First-principles data

In the lab, PdAu3 (alloy, Fm-3m) shows a formation enthalpy of -32 kJ/mol (298 K, direct reaction calorimetry). We ran revPBE on L12 PdAu3 and found that its heat of formation is -0.07 eV atom⁻¹. In the lab, Th3N4 (R-3m) shows a volume of 16.94 Å³/atom (diffraction). We ran optB86b-vdW on rhombohedral thorium(IV) nitride (Th3N4) (No. 166) and found that its atomic volume is 16.8 A^3/atom. Measurements on Ba3MgSb2O9 (P63/mmc) find a static permittivity of 21.5 (ceramic, at 5.1 GHz). When 6H-perovskite Ba3MgSb2O9 is calculated with revPBE, the static dielectric constant κ is 26.1. When K2Mg(CO3)2 (R-3m) is calculated with revPBE, the aggregate shear modulus is 22.5 GPa, the isotropic Young's modulus is 55.7 GPa, the ν_iso is 0.237, the elastic modulus C11 is 121 GPa, the elastic modulus C12 is 41.7 GPa and the elastic modulus C13 is 10.1 GPa. Measurements on Zr2Ni (I4/mcm) find a C11 of 159 GPa (CuAl2 (C16) type), a C12 of 134 GPa (CuAl2 (C16) type) and a C13 of 85.7 GPa (single crystal, 293 K). Measurements on Zr2Ni (I4/mcm) find a Young's modulus of 76.82 GPa (polycrystal, film, nanoindentation). When CuAl2-type Zr2Ni is calculated with optB86b-vdW, the aggregate shear modulus is 22.2 GPa, the isotropic Young's modulus is 62.9 GPa, the ν_iso is 0.418, the elastic modulus C11 is 173 GPa, the elastic modulus C12 is 130 GPa and the elastic modulus C13 is 94.2 GPa. Measurements on CsSmGeSe4 (P212121) find a band gap of 2.2 eV (orthorhombic). We ran MS2 on orthorhombic CsSmGeSe4 (No. 19) (remark: 4f levels left out) and found that its computed direct band gap is 2.10 eV. Experiment gives CdSnAs2 (I-42d) a = 6.093, c = 11.936 Å (chalcopyrite, 300 K). We ran HSEsol on chalcopyrite cadmium tin arsenide (No. 122) and found that its unit-cell parameter a is 6.079 Å and its lattice parameter c is 11.908 Å. As measured, Ti4O7 (P-1) has a volume of 10.57 Å³/atom (diffraction). We ran r2SCANh on Magnéli phase tetratitanium heptoxide and found that its atomic volume is 10.5 A^3/atom. We ran r2SCAN+rVV10 on cubic perovskite potassium manganese fluoride (No. 221) (remark: in its own antiferromagnetic order) and found that its magnetization M is 0.00 μB per atom. We ran revTPSS on wolframite-type iron tungstate and found that its computed Eg is 0.25 eV. Experiment gives CuI (F-43m) a = 6.052 Å (sphalerite, 300 K). When gamma-copper iodide (No. 216) is calculated with r2SCANh, the unit-cell parameter a is 6.040 Å. We ran PBE0 on Na2ZnGe2S6 (Cc) and found that its heat of formation is -0.82 eV atom⁻¹. Experimentally, CsErZnSe3 (Cmcm) has an optical gap of 2.56 eV (for the face normal to the 10.9 Å axis, at an unstated temperature, by optical absorption, on a single crystal). When orthorhombic CsErZnSe3 (No. 63) is calculated with GGA-PBEsol (remark: 4f levels left out), the computed direct band gap is 2.09 eV. In experiments on NiTiO3 (R-3), a = 5.028, c = 13.767 Å (single crystal, 100 K, single-crystal X-ray diffraction). We ran PBE+U on ilmenite-type nickel(II) titanate and found that its unit-cell parameter a is 5.087 Å and its lattice parameter c is 14.028 Å. When Cd12Ge17B8O58 (P-4) is calculated with r2SCAN+D4, the computed direct band gap is 2.92 eV. Experiment gives TlS (α-NaFeO2 type, R-3m) an optical gap of 1.0 eV (normal conditions, approximate, optical absorption). We ran HSEsol on tetragonal thallium monosulfide (No. 140) and found that its computed direct band gap is 1.33 eV.